First-principles data

| Compound | Symmetry | Case | Method | Remark | Result | experiment |
|---|---|---|---|---|---|---|
| NbO2 | I41/amd | -0.5% biaxial strain in the (001) plane | RPBE | - | density of states within about 0.2 eV of the Fermi level 0.258 states/eV per atom; energy relative to the unstrained cell 0.998 meV/atom; mean in-plane stress, positive in tension -3.217 GPa | - |
| hexagonal WNb₃S₈ | P-6m2 | biaxially strained by +2% in the (0001) plane | DFT (r2SCAN) | doubtful | density of states within about 0.4 eV of the Fermi level 0.510 states/eV per atom | - |
| rhombohedral Sn₄S₇Se | R3m | - | DFT (PBE) | - | lattice constant a 7.533 Å; lattice constant c 18.23 Å; density 4.328 g/cm³; mean distance to the nearest neighbour 2.612 Å; shortest distance from Sn to its first shell of neighbours 2.601 Å; longest distance from Sn to its first shell of neighbours 2.721 Å | - |
| orthorhombic SbNbO₄ | Cmmm | - | SevenNet-0 (machine-learned potential) | - | volume 13.9 Å³ per atom | SbNbO4 (Pna21): volume = 13.47 Å³/atom (diffraction) |
| orthorhombic Ru₅PdGe₂Si | Amm2 | - | DFT (PBEsol) | - | volume 14.0 Å³ per atom | - |
| orthorhombic Ba₃Ti₂SnO₉ | Cmmm | - | MACE-MPA-0 (machine-learned potential) | - | formation energy -2.92 eV per atom | - |
| monoclinic Ta₆WC₇ | C2/m | - | DFT (PBEsol) | - | density of states within about 0.4 eV of the Fermi level 0.340 states/eV per atom | - |
| tetragonal copper monosulfide | P4₂/mmc | - | PBEsol+D3 | - | volume 17.0 Å³ per atom | CuS (P63/mmc): volume = 16.96 Å³/atom (295 K, diffraction) |